Simulation summary

formula; space group; case; functional; remark; result; expt.
tetragonal TiMoN (100) surface; I-4m2; t_film = 4.2 Å; MACE-MPA-0 (machine-learned potential); -; surface energy σ 1.9 J m-2; -
6H-ZnS; P63mc; Cu substituting for Zn (site 2 of 3), 1 in 18; PBE+D3(BJ); doubtful: it includes the strain energy of another functional's geometry; substitutional energy 2.0 eV; -
GeSb2Se4; R3m; sheet, 1 layer; rev-vdW-DF2; doubtful: the gap is so narrow that the bands may be crossed or inverted; calculated Eg 0.1 eV; -
Ni; Fm-3m; -; PBEsol; -; "density of states within about 0.4 eV of the Fermi energy 1.483 states/eV per atom; DOS spin polarization near EF -63.50 %; maximum site-projected spin moment 0.643 μ_B"; ordered moment 0.62 μB (for Ni, neutron scattering)
α-GaN (10-10) surface; -; t_film = 11.0 Å; PBE; -; E_vac − E_VBM 5.7 eV; "GaN (P63mc): ionisation energy 7.5 eV (p-type; sum of electron affinity and band gap)"
NiGa2S4; -; neutral missing Ni atom (v_{Ni}) in a sheet, 28 atoms/cell; r2SCAN; -; vacuum work function 5.2 eV; -
trigonal Ge5Si7; P3m1; neutral Ge-on-Si antisite (Ge_{Si}) (site 4 of 7), 48 atoms/cell; PBE; doubtful: the k-points may have missed a band edge, or a crossing of bands; "calculated width of the largest electronic gap close to EF 0.436 eV; calculated highest occupied to lowest unoccupied eigenvalue gap 0.436 eV"; -
diamond cubic Si; -; Al on a lattice site (Al_{Si}), site fraction 1/54; HSE06; -; maximum site-projected spin moment 0.028 μ_B; -
orthorhombic LaYNi2C4; Pmm2; -; PBE; -; "a-axis lattice constant 3.806 Å; lattice parameter b 4.547 Å; c lattice constant 6.088 Å"; -
Pt2GeSi; -; (100)-cut slab, approximately 8 Å in thickness, {110}-oriented with respect to the parent tetragonal axes; PW91; -; vacuum work function 5.0 eV; -
rutile VO2; P42/mnm; (001) surface, 5.7 Å film; PET-OMat-S (machine-learned potential); -; surface energy σ 1.2 J m-2; -
Ni2Cu; P-3m1; (11-20) surface, 5.0 Å film; PBE; -; "mean nearest-neighbor separation 2.426 Å; geometric slab thickness excluding atomic radii 3.725 Å; closest atom–atom distance 2.405 Å"; -
Ca3PCl3; Pm-3m; neutral Ca vacancy, 28-atom cell; PBE; doubtful: the moment doesn't fit the electron count, so bands are partly filled on this k-mesh; "net μ_spin per cell 1.145 μ_B; maximum site-projected spin moment 0.190 μ_B"; -
NaTl-type LiZn (111) surface; -; t_film = 7.0 Å; PBE; doubtful: it includes the strain energy of another functional's geometry; surface energy σ 0.9 J m-2; -
Co3NiSi8; Pm-3m; -; PET-OMat-S (machine-learned potential); -; compression modulus 161 GPa; -
VSe2; P-3m1; sheet, 2 layers; rev-vdW-DF2; not the ground state; vacuum work function 5.3 eV; VSe2 (P-3m1): work function 5 eV (film, 1 layer, 300 K, synchrotron photoemission)